Ca2YW2O8(AsO4) (I41/a): theory against experiment

Volume
- lab: 12.41 Å³/atom (293 K, diffraction)
- calculated, DFT-r2SCAN: 12.48 Å³/atom
- calculated, DFT-HSE06: 12.53 Å³/atom
- calculated, r2SCAN+rVV10: 12.32 Å³/atom

Density
- lab: 5.95 g/cm³ (paraniite-(Y), single crystal, calculated from X-ray cell)
- calculated, r2SCAN+rVV10: 6.02 g/cm³
- calculated, DFT-r2SCAN: 5.94 g/cm³
- calculated, DFT-HSE06: 5.92 g/cm³